Simulation summary

Formula & Symmetry & Case & Method & Remark & Result & experiment \\
\hline
MgSnO2 & Imma & +1.5% uniaxial strain along [010], other dimensions held & PBE+D3(BJ) & - & mean nearest-neighbour (NN) spacing 2.067 Å; smallest first-neighbour distance of oxygen 2.013 Å; longest O bond length in the first coordination shell 2.231 Å & - \\
WMoSe$_{4}$ & - & two-dimensional crystal & rSCAN & - & ionisation energy 5.5 eV & - \\
Co$_{5}$Pd & Amm2, no. 38 & +3% (001) biaxial strain & DFT-PBEsol & - & unit-cell edge length a 8.358 Å; cell length b 2.617 Å; lattice constant c 12.70 Å; ρ 9.590 g/cm3; mean nearest-neighbour (NN) spacing 2.447 Å; smallest first-neighbour distance of cobalt 2.371 Å & - \\
Si (silicon) & C2/m, no. 12 & - & DFT-PBE & - & calculated E$_{g}$^dir 0.518 eV & Si (phase not stated): smallest direct gap 3.4 eV (4.2 K, at the Γ point) \\
CeIrAs & P6$_{3}$/mmc, no. 194 & - & DFT-PBEsol & without LO-TO splitting & highest-frequency Γ mode without LO–TO splitting 241 cm-1 & - \\
TiAl & P-6m2 & at 8 GPa & DFT-PBE & - & density of electronic states g(E) within roughly 0.2 eV on either side of the Fermi level 1.161 states/eV per atom; mean magnitude of the group velocity on the Fermi surface 3.088 10⁵ m/s & - \\
W$_{2}$MoSi$_{6}$ & C222, no. 21 & +2% (001) biaxial strain & CHGNet 0.3.0 (machine-learned potential) & without LO-TO splitting & highest-frequency Γ mode without LO–TO splitting 348 cm-1 & - \\
beta-SnS & Cmcm & - & MACE-MPA-0+D3(BJ) (machine-learned potential) & - & volume 24 Å³/atom & SnS (Pnma): volume 24.19 Å³/atom (diffraction) \\
In$_{3}$As$_{2}$Sb & P3m1, no. 156 & - & DFT-PBE & - & formation energy per atom -0.2 eV atom⁻¹ & - \\
HfW & Pm$\bar{3}$m, no. 221 & - & LDA (VWN) & - & density of electronic states g(E) within roughly 0.2 eV on either side of the Fermi level 1.532 states/eV per atom; mean magnitude of the group velocity on the Fermi surface 5.135 10⁵ m/s & - \\
Sc$_{2}$LaAlO$_{6}$ & R3, no. 146 & - & DFT-PBE & - & calculated VBM–CBM gap 4.2 eV & - \\
CdI2-type tin diselenide & - & - & PBE+D3(BJ) & without LO-TO splitting & highest-frequency Γ mode without LO–TO splitting 241 cm-1 & - \\
Na$_{2}$SiO$_{3}$ (sodium metasilicate) & Cmc2$_{1}$, no. 36 & +2% (010) biaxial strain & DFT-PBEsol & - & electron band mass 0.46 m_e & - \\
CuGaBr$_{4}$ & P2/m, no. 10 & - & r2SCAN+D3(BJ) & doubtful & hole effective mass m$_{h}$* harmonically averaged over directions 1.561 m_e & - \\
Be$_{3}$ZnO$_{4}$ & Amm2, no. 38 & sheared by +2.4% between the [001] and [010] axes & DFT-HSE06 & - & calculated E$_{g}$^dir 5.529 eV & - \\
K$_{2}$PtC$_{2}$ & P$\bar{3}$m1, no. 164 & +3% (11$\bar{2}$0) biaxial strain & DFT-PBEsol & - & volume 24 Å³/atom & - \\
NbP & I41md & - & AM05 & without LO-TO splitting & highest-frequency Γ mode without LO–TO splitting 391 cm-1 & highest zone-centre phonon 389.2 cm⁻¹ (non-centrosymmetric body-centred tetragonal (NbAs type), single crystal, 300 K, polarized micro-Raman) \\
NaLi$_{5}$As$_{2}$ & P3m1, no. 156 & - & DFT-PBEsol & - & volume 17 Å³/atom & - \\
petedunnite (CaZnSi$_{2}$O$_{6}$) & - & sheared by +0.75% between the [100] and [010] axes & PBE0@PBE & - & calculated E$_{g}$^dir 7.264 eV & - \\
PbB2SnO6 & R-3 & - & DFT-r2SCAN & - & electron band mass 0.52 m_e & - \\
Cd$_{3}$Sn$_{2}$ZnO$_{6}$ & P4mm, no. 99 & - & DFT-r2SCAN & doubtful: it includes the strain energy of another functional's geometry & formation energy per atom -1.0 eV atom⁻¹ & - \\
AlCuO$_{2}$ & P6$_{3}$/mmc, no. 194 & at the lattice parameters of ScCuO$_{2}$ & DFT-PBE & - & mean nearest-neighbour (NN) spacing 1.975 Å; mean Al-site bond distance (CN = 6) 2.094 Å & - \\
CuSbS$_{2}$ (copper antimony disulfide) & P3m1, no. 156 & - & DFT-PBEsol & - & density of electronic states g(E) within roughly 0.2 eV on either side of the Fermi level 0.615 states/eV per atom; mean magnitude of the group velocity on the Fermi surface 3.864 10⁵ m/s & - \\
InGaAlAs3 & Cm & - & PET-MAD-S 1.6 (machine-learned potential) & - & bulk modulus B$_{0}$ 63 GPa & - \\